Ti<sub>2</sub>VPtC (space group P4/mmm, #123) was studied in r²SCAN, where its zz component of the Pt electric-field-gradient tensor in its principal axis system equals 9.14 ×10²¹ V/m² and its electric field gradient asymmetry η at the platinum nucleus equals 0.00. Interstitial O in wolframite-type ScTaO4 (space group P2/c) was studied in r2SCAN with HSE06 band edges, where its PL band maximum ħω_max for radiative capture of a VBM hole in charge state -1 equals 0.91 eV and its full width at half maximum of the emission band at 300 K for hole capture at charge -1 equals 0.84 eV. Cu<sub>2</sub>HgSnSe<sub>2</sub>S<sub>2</sub> (space group Fmm2, #42) was studied in GW (G0W0@HSE06), where its computed energy gap equals 0.71 eV. cubic aluminium nitride (space group F-43m, #216) was studied in r²SCAN (remark: signs depend on the cell's orientation), where its ionic Pockels coefficient r41 equals 0.77 pm/V. The 197Au Mössbauer spectrum of Mg2AuSn (space group P4/mmm) was studied in r²SCAN, where its quadrupolar splitting for Au equals 1.03 mm/s, its zz component of the Au electric-field-gradient tensor in its principal axis system equals 9.68 ×10²¹ V/m² and its electric field gradient asymmetry η at the gold nucleus equals 0.00. ZnMn<sub>3</sub>O<sub>10</sub> (space group P1, #1) was studied in HSE06, where its computed energy gap equals 3.40 eV. EuCuSb (space group P6<sub>3</sub>/mmc, #194) was studied in r2SCAN+U, where its Curie-Weiss temperature θ<sub>CW</sub> equals -11 K. Experimentally, it has a Curie-Weiss temperature of 4 K (along c, from the magnetic susceptibility, on a single crystal). SrCa2Cu (space group P4/mmm) was studied in r²SCAN, where its net spin moment equals 0.00 μB/atom. The 193Ir Mössbauer spectrum of UIr3 (space group Pm-3m) was studied in r²SCAN, where its quadrupolar splitting for Ir equals -1.33 mm/s, its zz component of the Ir electric-field-gradient tensor in its principal axis system equals -8.61 ×10²¹ V/m² and its electric field gradient asymmetry η at the iridium nucleus equals 0.00. Within r²SCAN, La<sub>6</sub>Ir<sub>2</sub>PtN (space group P2<sub>1</sub>/c, #14) is found to have a zz component of the Ir electric-field-gradient tensor in its principal axis system of 24.7 ×10²¹ V/m², an electric field gradient asymmetry η at the iridium nucleus of 0.31, an absolute value of the nuclear quadrupole coupling constant of iridium of 487 MHz and a highest-frequency Ir NQR line of 248 MHz. ZnIn<sub>2</sub>CrO<sub>6</sub> (space group P1, #1) was studied in r2SCAN + SOC, where its magnetocrystalline anisotropy K equals 0.053 MJ/m³ and its magnetic anisotropy ΔE equals 0.037 meV per magnetic atom. Within r²SCAN, Ba<sub>2</sub>PdGa<sub>3</sub> (space group Fmmm, #69) is found to have a VLT (10 nm film) of 43 %.